Task: estimate the r2SCAN+rVV10 result for K2Al2As2O7 (R-3m).
Answer: formation energy -2.33 eV/atom

Task: estimate the r2SCAN result for NiMnN (P4/mmm).
Answer: formation energy -0.37 eV/atom

Q: What does r2SCAN+rVV10 give for NaPtSb (P63mc)?
A: The formation energy is -0.47 eV/atom.

Q: What does PBEsol give for Sm3TaO7 (Amm2)?
A: The formation energy is -3.40 eV/atom.

Task: estimate the r2SCAN result for NaZn2ScS4 (P3m1).
Answer: formation energy -1.49 eV/atom

Q: What does r2SCAN give for LiMgPdAl (F-43m)?
A: The formation energy is -0.57 eV/atom.

Task: estimate the r2SCAN result for Sr2Mg14Cd3 (R-3m).
Answer: formation energy -0.13 eV/atom

Task: estimate the PBEsol result for La2ReC2 (Pnma).
Answer: formation energy -0.24 eV/atom

Task: estimate the PBEsol result for Li5Pt6P6 (Im-3m).
Answer: formation energy -0.69 eV/atom

Q: What does r2SCAN give for LuCCl (C2/m)?
A: The formation energy is -1.43 eV/atom.

Q: What does rev-vdW-DF2 give for BiTeI (P-3m1)?
A: The formation energy is -0.35 eV/atom.
Measurements on BiTeI (P3m1) find a formation enthalpy of -82.58 kJ/mol (298 K, EMF data of Aliev and Babanly 2008).

Q: What does r2SCAN+rVV10 give for Pd4Zn2GaAl (R-3m)?
A: The formation energy is -0.67 eV/atom.

Q: What does PBE give for NbH (Fm-3m)?
A: The formation energy is -0.12 eV/atom.

Q: What does HSE06 give for Na2PtSe2 (Cmc21)?
A: The formation energy is -0.96 eV/atom.

Task: estimate the r2SCAN result for Pb3(BO3)F3 (P1).
Answer: formation energy -2.15 eV/atom

Q: What does r2SCAN give for Y2AlH2 (I4/mmm)?
A: The formation energy is -0.67 eV/atom.

Task: estimate the r2SCAN result for Rb2TiBr6 (Fm-3m).
Answer: formation energy -1.71 eV/atom
Experiment gives it a formation enthalpy of -1517 kJ/mol.

Q: What does r2SCAN give for TaMoSb (P4/nmm)?
A: The formation energy is 0.08 eV/atom.

Q: What does r2SCAN give for Rh3H8 (Pm-3m)?
A: The formation energy is -0.02 eV/atom.

Q: What does r2SCAN+rVV10 give for SiBr2Cl4 (P1)?
A: The formation energy is -1.04 eV/atom.

Q: What does r2SCAN+rVV10 give for La3Ga (I-42m)?
A: The formation energy is -0.32 eV/atom.

Q: What does r2SCAN+rVV10 give for Ba2SnTeO6 (Fm-3m)?
A: The formation energy is -2.23 eV/atom.

Task: estimate the r2SCAN result for K2Bi7 (P-3m1).
Answer: formation energy -0.17 eV/atom

Q: What does r2SCAN give for Sr2Bi2CuO6 (I4/mmm)?
A: The formation energy is -1.78 eV/atom.